{"compound": "Ge3As4", "space_group": "Fd-3m, #227", "method": "DFT (PBEsol)", "density of states within about 0.4 eV of the Fermi level [states/eV per atom]": 0.565}
{"compound": "AuSi2N3", "space_group": "Cmc21, #36", "system": "under biaxial strain of +2.4% in the (100) plane, other dimensions fixed", "method": "r2SCAN meta-GGA", "remark": "doubtful", "energy relative to the unstrained cell [meV/atom]": 15.72}
{"compound": "TaNbSe2S2I4", "system": "sheet, +3% in-plane uniaxial strain perpendicular to the shortest lattice vector, other dimensions fixed", "method": "HSE06@PBE", "calculated band gap [eV]": 2.2}
{"compound": "YScGaN3", "space_group": "I4mm, #107", "method": "DFT (PBEsol)", "remark": "without LO-TO splitting", "highest zone-center phonon frequency [cm-1]": 599}
{"compound": "VCoSi", "space_group": "F-43m", "system": "+3% biaxial strain in the (001) plane, other dimensions held", "method": "DFT (PBEsol)", "energy relative to the unstrained cell [meV/atom]": 32.63, "mean in-plane stress, positive in tension [GPa]": 12.65}
{"compound": "ordered In0.5Sc0.5N", "space_group": "P-4m2, #115", "method": "PET-OMAD-S (machine-learned potential)", "shear modulus (Hill average) [GPa]": 43.14, "Young's modulus (Hill average) [GPa]": 117.1, "elastic constant C11 [GPa]": 219.2, "elastic constant C12 [GPa]": 75.52, "elastic constant C13 [GPa]": 116.2, "elastic constant C33 [GPa]": 173.9}
{"compound": "Au2CdMnCl6", "space_group": "R3", "method": "TPSS", "net magnetic moment [μB/atom]": 0.5}
{"compound": "ilmenite-type lithium metatantalate", "method": "DFT (PBEsol)", "calculated smallest direct gap [eV]": 4.429, "expt.": "LiTaO3 (R3c): smallest direct gap = 4.9 eV (298 K)"}
{"compound": "weberite-type Y3TaO7", "space_group": "C2221, #20", "method": "DFT (PBEsol)", "volume [Å³/atom]": 13, "expt.": "volume = 13.17 Å³/atom (diffraction)"}
{"compound": "LuPtSn2", "space_group": "P4/mmm, #123", "method": "PET-OMat-S (machine-learned potential)", "volume [Å³/atom]": 22}
{"compound": "ferroelectric sodium nitrite", "system": "under +1.5% shear between [001] and [100]", "method": "PET-MAD-S 1.6 (machine-learned potential)", "lowest optical phonon at the zone centre (negative if imaginary) [cm⁻¹]": 127.1}
{"compound": "PbCuO2", "space_group": "P4/nmm, #129", "method": "SCAN", "calculated band gap [eV]": 0.0}
{"compound": "Lu4NiCd", "space_group": "F-43m", "method": "WC", "calculated band gap [eV]": 0.0}
{"compound": "ordered MnGa0.5Al0.5", "space_group": "Pmmm, #47", "method": "DFT (PBE)", "density of states at the Fermi level [states/eV per atom]": 0.507, "mean Fermi velocity [10⁵ m/s]": 4.278, "spin polarisation near the Fermi level [%]": -35.08, "largest spin moment on one atom [μB]": 2.435}
{"compound": "ordered Hg0.5Zn0.5Se", "space_group": "R3m, #160", "system": "using the HgZnS2 cell parameters", "method": "DFT (PBE)", "mean distance to the nearest neighbour [Å]": 2.442, "mean distance from the Se site to its 4 nearest neighbours [Å]": 2.485}
{"compound": "demicheleite-(Cl) (bismuth thiochloride)", "system": "ε_biax = +0.5% in the (001) plane", "method": "DFT-LDA", "mean electron effective mass [m_e]": 0.38}
{"compound": "TaWMo3As5", "space_group": "P3m1", "system": "on the lattice of TaWMo3P5", "method": "DFT (PBEsol)", "mean distance to the nearest neighbour [Å]": 2.449, "mean distance from the As site to its 6 nearest neighbours [Å]": 2.455}
{"compound": "cubic zinc(II) sulfide", "system": "ε_biax = +2% in the (001) plane", "method": "PET-OMAD-S (machine-learned potential)", "volume [Å³/atom]": 20, "expt.": "unstrained ZnS (F-43m): volume = 19.84 Å³/atom (diffraction)"}
{"compound": "GaAg", "space_group": "Pm-3m, #221", "method": "r2SCAN meta-GGA", "density of states within about 0.2 eV of the Fermi level [states/eV per atom]": 0.346, "mean Fermi velocity [10⁵ m/s]": 12.17, "elastic constant C11 [GPa]": 64.98, "elastic constant C12 [GPa]": 82.58, "elastic constant C44 [GPa]": 0.38}
{"compound": "ordered Zr0.5Ti0.5O2", "space_group": "Cm, #8", "system": "under biaxial strain of +3% in the (001) plane, other dimensions fixed", "method": "PET-OMat-S+D3(BJ) (machine-learned potential)", "remark": "doubtful", "energy relative to the unstrained cell [meV/atom]": 26.38, "mean in-plane stress, positive in tension [GPa]": 9.491}
{"compound": "Ag6InSn", "space_group": "Pmm2, #25", "system": "ε_biax = +1.5% in the (100) plane", "method": "DFT (PBE)", "density of states within about 0.2 eV of the Fermi level [states/eV per atom]": 0.317, "energy relative to the unstrained cell [meV/atom]": 3.011, "mean in-plane stress, positive in tension [GPa]": 1.596}
{"compound": "ordered Hf0.5Zr0.5O2", "space_group": "P-4m2, #115", "system": "ε_biax = +0.8% in the (001) plane", "method": "DFT (PBEsol)", "lattice constant a [Å]": 3.598, "lattice constant c [Å]": 5.138, "density [g/cm³]": 8.333, "mean distance to the nearest neighbour [Å]": 2.075, "shortest distance from Zr to its first shell of neighbours [Å]": 2.080, "longest distance from Zr to its first shell of neighbours [Å]": 2.080}
{"compound": "AlB5As6", "space_group": "P-62m, #189", "method": "GFN1-xTB (tight binding)", "volume [Å³/atom]": 17}
{"compound": "vacancy-ordered double perovskite cesium hexaiodohafnate", "system": "under biaxial strain of +3% in the (110) plane, other dimensions fixed", "method": "RPBE", "energy relative to the unstrained cell [meV/atom]": 2.507, "mean in-plane stress, positive in tension [GPa]": 0.237}
{"compound": "In2GaSb3", "space_group": "P3m1, #156", "system": "ε_biax = +4.5% in the (10-10) plane", "method": "WC", "calculated band gap [eV]": 0.0}
{"compound": "InAl2N3", "space_group": "P3m1, #156", "system": "ε_biax = -3% in the (0001) plane", "method": "GW (G0W0 from PBE)", "calculated smallest direct gap [eV]": 1.897}
{"compound": "CuFeOTe", "space_group": "P4/nmm, #129", "system": "under biaxial strain of +2.4% in the (001) plane, other dimensions fixed", "method": "rev-vdW-DF2", "net magnetic moment [μB/atom]": 0.9}
{"compound": "YInN2", "space_group": "R-3m, #166", "method": "DFT (PBE)", "volume [Å³/atom]": 14}
{"compound": "ZrMnAuIn", "space_group": "P4mm, #99", "method": "DFT (PBE)", "volume [Å³/atom]": 19}
{"compound": "1T-tantalum disulphide", "space_group": "P-3m1, #164", "method": "r²SCAN+rVV10", "lowest optical phonon at the zone centre (negative if imaginary) [cm⁻¹]": 221.0}
{"compound": "Ga7AlP6Sb2", "space_group": "Pm", "system": "-3% biaxial strain in the (001) plane", "method": "MACE-MPA-0 (machine-learned potential)", "energy relative to the unstrained cell [meV/atom]": 15.53, "mean in-plane stress, positive in tension [GPa]": -3.643}
{"compound": "Co3NiFe4", "space_group": "Im-3m", "system": "-4.5% uniaxial strain along [001]", "method": "DFT-LDA", "density of states within about 0.2 eV of the Fermi level [states/eV per atom]": 1.169, "spin polarisation near the Fermi level [%]": -73.84, "largest spin moment on one atom [μB]": 2.627}